At the revTPSS level, trigonal Cd2SrAs2 in P-3m1, trigonal (under uniaxial strain of +3% in the [1-100] direction, other dimensions fixed) shows a theoretical band gap of 0.21 eV. According to revTPSS, cubic ScInO3 in Pm-3m, cubic has a theoretical band gap of 0.00 eV. At the HSE06@PBE level, trigonal Ga2InYO6 in P-3m1, trigonal (ε_biax = +3% in the (0001) plane, all other strains zero) shows a theoretical band gap of 3.01 eV. According to PBEsol, Ba2ZrSnO6 in P4/mmm (on the lattice of Ba2TiSnO6) has a theoretical band gap of 3.46 eV. In the lab, unstrained BaZr0.5Sn0.5O3 (alloy, Pm-3m) shows a band gap of 4.2 eV (UV-vis diffuse reflectance at room temperature). At the PBE level, trigonal AlYN2 in P3m1, trigonal shows a theoretical band gap of 1.94 eV. At the PBEsol level, monoclinic HfSe2 (hafnium diselenide) in P21/c, monoclinic shows a theoretical band gap of 0.56 eV. Experimentally, HfSe2 (phase not stated) has a band gap of 1.13 eV (single crystal, 298 K, indirect, E perpendicular to c, optical transmission). At the HSE06@PBE level, WMoO6 in Pmm2 (+1.12% shear strain between [010] and [100]) shows a theoretical band gap of 1.83 eV. At the LDA level, AuPd3 in Pm-3m (on the lattice of AuAg3) shows a theoretical band gap of 0.00 eV. According to HSE06@PBE, hexagonal zinc telluride in P63mc, hexagonal (uniaxial [0001] strain of -3%) has a theoretical band gap of 1.98 eV. In experiments on ZnTe (P63mc), the band gap is 2.3 eV (nanostructure, micro-photoluminescence of single nanowires at room temperature). At the HSE03 level, orthorhombic ordered Si0.5Ge0.5O2 in Cmmm, orthorhombic (keeping the SiSnO4 lattice) shows a theoretical band gap of 2.69 eV. At the PBE+rVV10L level, rhombohedral C (carbon) in R-3m, rhombohedral (uniaxial [11-20] strain of +1%) shows a theoretical band gap of 0.00 eV. Experimentally, unstrained C (diamond, Fd-3m) has a band gap of 5.4 eV (298 K). According to PBE, orthorhombic ordered Ta1.5Nb0.5O5 in Amm2, orthorhombic (under uniaxial strain of +1.5% in the [100] direction, other dimensions fixed) has a theoretical band gap of 2.64 eV. At the PBEsol level, cubic BiCuK2I6 in Fm-3m, cubic (remark: doubtful: the gap is so narrow that the bands may be crossed or inverted) shows a theoretical band gap of 0.14 eV. According to LDA, trigonal ordered Ge0.9375Si0.0625 in P3m1, trigonal has a theoretical band gap of 0.00 eV. According to HSE06, hexagonal ZrSiC2 in P63mc, hexagonal has a theoretical band gap of 1.50 eV. At the PBE0@PBE level, LiAgCl2 in Pmn21 shows a theoretical band gap of 4.68 eV. According to r2SCAN+rVV10, SnGeSi4N8 in Pm has a theoretical band gap of 3.03 eV. According to HSE06@PBE, orthorhombic Ta2O5 (tantalum pentoxide) in Pmmn, orthorhombic has a theoretical band gap of 4.07 eV. Experimentally, Ta2O5 (phase not stated) has a band gap of 4.0 eV. At the r2SCAN level, NbSi2C2Sn in Imm2 (at 3 GPa) shows a theoretical band gap of 0.00 eV. At the HSE06 level, BiAlO3 in P4mm (at 2 GPa) shows a theoretical band gap of 2.98 eV. At the PBEsol level, K2AgSbI6 in Fm-3m shows a theoretical band gap of 0.16 eV. According to PBEsol, tetragonal PbRuBa2O6 in P4/mmm, tetragonal (uniaxial [100] strain of +3.6%) has a theoretical band gap of 0.00 eV. According to PBE, cubic Mg4NaRb3F12 in Im-3m, cubic has a theoretical band gap of 6.65 eV. According to r2SCAN, triphylite (lithium iron phosphate) (remark: not the ground state) has a theoretical band gap of 1.11 eV.